Q: What does PBEsol give for Nb2Mo5W5 in P2/c (+1% isotropic strain within the (001) plane)?
A: The mean density of states in a window of roughly ±0.4 eV centred on E_F is 0.502 states/eV per atom, the E_strained − E_unstrained is 5.132 meV per atom and the ⟨σ_∥⟩ (tension positive) is 5.209 GPa.

Task: estimate the PBEsol result for Ga2O3 in Pnma (remark: doubtful: a label or description may not fit the structure that was computed).
Answer: atomic volume 11.8 Å3/atom
Experiment gives Ga2O3 (C2/m) a volume of 10.44 Å³/atom (273 K, diffraction).

Task: estimate the PBEsol result for RbK4CuSb2 in R-3m (remark: doubtful).
Answer: static relative permittivity 14.9

Task: estimate the PBEsol result for SrEuHg4Sn4 in P4mm.
Answer: magnetization M 0.70 Bohr magnetons per atom

Q: What does HSE12s give for C54 TiSi2 in Fddd?
A: The computed VBM–CBM gap is 0.00 eV.
As measured, it has a band gap of 0 eV (a metal, no gap).

Task: estimate the rSCAN result for cubic BaNbO3 (+1% isotropic strain within the (111) plane).
Answer: mean density of states in a window of roughly ±0.2 eV centred on E_F 0.257 states/eV per atom

Task: estimate the HSEsol result for Xe in Im-3m.
Answer: computed VBM–CBM gap 7.32 eV
As measured, Xe (fcc, Fm-3m) has a band gap of 9.3 eV.

Q: What does PET-OMat-S (machine-learned potential) give for Ni2CoCuIn8 in P422 (remark: without LO-TO splitting)?
A: The highest phonon wavenumber at q = 0 (without LO–TO splitting) is 186 cm^-1.

Q: What does r2SCAN give for Na2LiRhH6 in P-3m1?
A: The elastic constant C33 is 67.94 GPa, the elastic constant C44 is 5.63 GPa, the VRH Poisson's ratio is 0.222, the v_L (polycrystal) is 4.137 km s⁻¹, the polycrystalline shear wave velocity is 2.474 km s⁻¹ and the Debye temperature Θ_D from the average sound velocity is 359.9 K.

Q: What does PBEsol give for Zn2PtO4 in Imma (Imma order with 62% unlike pairs)?
A: The atomic volume is 10.9 Å3/atom.

Task: estimate the HSE06 result for Ga2BiSbO8 in Immm (same cell size and shape as In2BiSbO8).
Answer: computed VBM–CBM gap 0.43 eV

Task: estimate the vdW-DF-cx result for GaBAs2 in Aem2 (remark: doubtful: the gap is so narrow that the bands may be crossed or inverted).
Answer: computed VBM–CBM gap 0.09 eV

Task: estimate the HSE06 result for ZnGaF5 in Immm (ε = +3% along [100], all other strain components zero).
Answer: computed direct band gap 6.567 eV and applied uniaxial stress (σ > 0 for tension) 5.710 GPa

Q: What does PBEsol give for Na2ScSbTe4 in P2/m?
A: The bulk elastic modulus is 33 GPa.

Q: What does HISS give for Mg8Ag6AlIn in I4/mmm?
A: The atomic volume is 19.2 Å3/atom.

Task: estimate the r2SCAN result for B7As3Bi4 in R3m.
Answer: heat of formation 0.53 eV per atom

Q: What does r2SCAN give for Mn2SnAl in P4/mmm (remark: doubtful: it relaxed to a cell whose proportions differ from the given one's by over 8%)?
A: The heat of formation is 0.02 eV per atom.

Task: estimate the PBEsol result for CoGe2 in Cmce.
Answer: mean density of states in a window of roughly ±0.4 eV centred on E_F 0.446 states/eV per atom

Q: What does EAM (force field) give for Ta6MoCo5 in Immm (remark: not the ground state)?
A: The atomic volume is 14.8 Å3/atom.

Q: What does r2SCAN give for ZrVMo2N4 in P3m1?
A: The atomic volume is 10.2 Å3/atom.

Q: What does MS1 give for HfWN2 in P-6 (+1.6% isotropic strain within the (10-10) plane)?
A: The mean density of states in a window of roughly ±0.4 eV centred on E_F is 0.174 states/eV per atom.

Task: estimate the PBEsol result for Sb4Te3 in R-3m ([11-20], [0001] shear strain component = +1.8%).
Answer: E_strained − E_unstrained 1.331 meV per atom and shear stress component 0.779 GPa

Q: What does HSE06+D3 give for C12H10N2Te2 in P1?
A: The atomic volume is 12.2 Å3/atom.

Q: What does LDA give for Rh2NiAgAl4 in Amm2 (pressurized to 10 GPa)?
A: The mean density of states in a window of roughly ±0.2 eV centred on E_F is 0.396 states/eV per atom.